Simulation summary

Within DFT-r2SCAN, beta-MoGe2 [I4/mmm, no. 139] is found to have a shear modulus of 151 GPa and a Young's modulus of 353 GPa.
Within evGW0 from r²SCAN, chalcopyrite CdGeP2 [I-42d, no. 122] is found to have a least direct gap by evGW0 of 1.73 eV. In the lab, it shows a band gap of 1.8 eV (0 K).
Within DFT-HSE06, PrRbTe4 [P4/nbm, no. 125] (remark: 4f levels left out) is found to have a calculated band gap of 0.82 eV.
Ti2La2SiO9 [C2/m, no. 12] was studied in DFT-r2SCAN, where its formation energy equals -3.52 eV per atom.
HfCs2O3 [Cmcm, no. 63] was studied in G0W0 from r²SCAN, with spin-orbit coupling where it matters, averaged at 300 K, over all directions, where its mean hole mass by G0W0 equals 4.04 mₑ.
Zn2Cu4Dy [I4/mmm, no. 139] was studied in isotropic Eliashberg theory in r²SCAN, where its superconducting temperature by isotropic Eliashberg theory in r2SCAN equals 0.3 K.
ScNaGe2O6 pyroxene was studied in DFT-r2SCAN, where its Debye mean of the sound speeds equals 3.77 km/s, its highest sound speed in any direction equals 7.05 km/s, its lowest sound speed in any direction equals 2.60 km/s, its acoustic impedance of a polycrystal equals 24.6 MRayl and its least lattice thermal conductivity at 300 K by Cahill's model equals 1.13 W/(m K).
TbLi3Te3 [R-3, no. 148] was studied in r²SCAN, of the electrons alone, at long wavelengths, where its birefringence equals 0.004 and its refractive index equals 2.432.
Cu3AsSe4 [I-42m] was studied in r²SCAN+rVV10, where its formation energy equals -0.18 eV per atom. Experimentally, Cu3AsSe4 (I-42m) has a formation enthalpy of -146.3 kJ/mol, or -0.1895 eV/atom (powder, 298 K, EMF).
Rh12Ca2Sb7 [P-6, no. 174] was studied in r²SCAN, for the best-conducting or the mean polarisation (remark: above a zero of ε1 at 0.30 eV that is too damped to count), where its energy of the lowest plasmon for the best-conducting or the mean polarisation equals 16.05 eV.
Al2Mg3N4 [C2/c, no. 15] was studied in r²SCAN with the gap of HSE06, with independent particles, where its highest principal refractive index at 532 nm equals 2.14.
Within r²SCAN+U, a (010) slab of MnNa2GeO4 [Pc, no. 7] is found to have an ionization potential of 4.70 eV.
Zn2CdMg2Se5 [Imm2, no. 44] was studied in r²SCAN+rVV10, where its calculated least direct gap equals 1.94 eV.
A (101) slab of Ga4Y2Ba6O15 [P2/c, no. 13] was studied in DFT-r2SCAN (remark: perhaps lowered by a distortion), where its surface energy equals 0.92 J/m².
Within DFT-HSE06, Ga2Ba6O [P21/c, no. 14] (remark: the magnetic order is undecided) is found to have a net magnetic moment of 0.22 μB per atom.
ScCrB2O6 [R-3, no. 148] was studied in Boltzmann equation in r²SCAN+U (remark: without scattering by spins), where its ratio of the best direction's lattice thermal conductivity to the worst's at 300 K by the Boltzmann equation in r2SCAN+U equals 1.26, its lattice thermal conductivity in its worst direction at 300 K by the Boltzmann equation in r2SCAN+U equals 21.05 W/(m K) and its mean lattice thermal conductivity in r2SCAN+U at 300 K equals 24.71 W/(m K).